* BeCu₂SiTeSe₃ (Pm): TASK DOS within ~0.4 eV of EF 0.211 states/eV per atom
* In₃GaAs₃P (P4/mmm): GGA-PBEsol DOS within ~0.2 eV of EF 0.508 states/eV per atom
* MnAu₃Ga (P2₁/m), ↑↓↑↓ spin stacking of (010) planes: r²SCAN net spin moment 0.00 Bohr magnetons per atom
* MgGa6Al (P4/mmm), at 10 GPa: HSEsol (remark: doubtful: the k-mesh, or the interpolation on it, may be too coarse) DOS within ~0.2 eV of EF 0.281 states/eV per atom
* CuHg₂GaTe₄ (I4̄): PBEsol+D3(BJ) (remark: doubtful: it includes the strain energy of another functional's geometry) E_f -0.12 eV/atom
* HfZr₇C₄As (R3m): LDA E_f -0.77 eV/atom
* TiRe₂S₄Se₂ (P3m1): optB88-vdW DOS within ~0.2 eV of EF 0.598 states/eV per atom
* SrHgS₂O₈ (R3̄): SevenNet-l3i5 (machine-learned potential) VRH shear modulus G 11.45 GPa, Young's modulus (Voigt–Reuss–Hill average) 31.93 GPa, elastic stiffness c11 81.39 GPa, elastic stiffness c12 47.36 GPa, elastic stiffness c13 37.18 GPa, elastic stiffness c33 59.08 GPa
* Pt7Cu (Fm-3m), -2% uniaxial strain along [111]: GGA-PBEsol atomic volume 14.6 Å3/atom [expt.: unstrained Pt7Cu (Fm-3m): volume = 14.77 Å³/atom (diffraction)]
* Zn3ScInSe6 (R3): r²SCAN calculated density 4.858 g/cm^3, mean nearest-neighbour distance 2.475 angstrom, unit-cell parameter a 7.020 angstrom, cell length c 19.93 angstrom, average Sc-site bond length (4 nearest neighbors) 2.583 angstrom
* HfMo2N2 (Immm): r²SCAN calculated density 11.07 g/cm^3, mean nearest-neighbour distance 2.184 angstrom, unit-cell parameter a 3.023 angstrom, b lattice parameter 4.330 angstrom, cell length c 9.134 angstrom, average Mo-site bond length (4 nearest neighbors) 2.181 angstrom
* MAX-phase Zr₂InN, +2.25% shear deformation between [0001] and [11̄00]: HSE DOS within ~0.2 eV of EF 0.341 states/eV per atom, energy difference ΔE with respect to the unstrained lattice 2.606 meV atom⁻¹, σ_shear 2.153 GPa
* carbon dioxide (C222₁): MS-PBEl computed minimum direct energy gap 7.695 eV
* WPt2Se4STe (Cm): HLE17 DOS within ~0.2 eV of EF 0.387 states/eV per atom
* Mn₂IrZn₂PtAl₂ (P4̄m2): HSEsol DOS within ~0.2 eV of EF 0.282 states/eV per atom, spin polarisation near the Fermi level -16.31 %, highest spin magnetic moment among all atomic sites 4.072 μ_B
* Ba2ZnAsBi (P21/m), -3% biaxial strain in the (010) plane, other dimensions held: HSE computed band gap Eg 0.75 eV
* SrCa₂Te₃ (P3̄m1): PET-OMat-S (machine-learned potential) E_f -1.68 eV/atom
* WNi₅Al₄ (P4/mmm), biaxial ε∥ = +3%, (001) plane: HSE DOS within ~0.2 eV of EF 0.423 states/eV per atom, average in-plane normal stress (+ tensile, − compressive) 3.814 GPa
* tetradymite-type Sb₂SeTe₂, biaxial ε∥ = -3%, (112̄0) plane: r2SCAN+D3(BJ) energy difference ΔE with respect to the unstrained lattice 13.48 meV atom⁻¹, average in-plane normal stress (+ tensile, − compressive) -2.492 GPa
* Ca₂Al₂Te₅ (P3̄m1): r2SCAN+D3(BJ) bulk elastic modulus 28 GPa
* AgBC4N4 (P-43m): BLYP atomic volume 20.1 Å3/atom
* ZnMn₂TiO₆ (R3), biaxial ε∥ = +1.5%, (0001) plane: revPBE0 computed band gap Eg 3.39 eV
* ZrNbCN (Pmma), (001) biaxial strain, ε∥ = +1%, ε⊥ = 0: GGA-PBEsol R at 589 nm 35.95 %, index of refraction at 589 nm 2.476, imaginary part of the refractive index at 589 nm 1.839, index of refraction at 193 nm 2.104, imaginary part of the refractive index at 193 nm 2.259
* InGaAl8As4P6 (Pm): GGA-PBEsol computed band gap Eg 1.27 eV
* InSbSSe₂ (P3m1): HSE computed band gap Eg 0.86 eV
* Ca₂ScPd₄Ge₃ (P4̄m2): MACE-MPA-0 (machine-learned potential) atomic volume 19.7 Å3/atom
* C₁₀H₆As₄Se₄ (Fmmm): r2SCAN+D3(BJ) average electron effective mass 0.42 m_e
* CaMg₅Se₆ (C2/m), biaxial ε∥ = +1.6%, (100) plane: GGA-PBEsol computed minimum direct energy gap 2.129 eV
* MoRu₂ (C2/m), uniaxial strain ε = +1% along [100]: r²SCAN DOS within ~0.2 eV of EF 0.793 states/eV per atom, energy difference ΔE with respect to the unstrained lattice 1.779 meV atom⁻¹, stress along the uniaxial loading direction (positive for tension) 3.953 GPa
* trirutile zinc tantalate, biaxial ε∥ = +0.5%, (100) plane: r²SCAN atomic volume 11.6 Å3/atom [expt.: unstrained ZnTa2O6 (Pbcn): volume = 11.32 Å³/atom (diffraction)]
* Na₂TlPSe₄ (I4̄2m): optPBE-vdW (remark: doubtful) hole effective mass (harmonic mean over directions) 1.538 m_e
* Ga8As3Sb5 (R3m), on the lattice of In8As3Sb5: r²SCAN computed band gap Eg 0.00 eV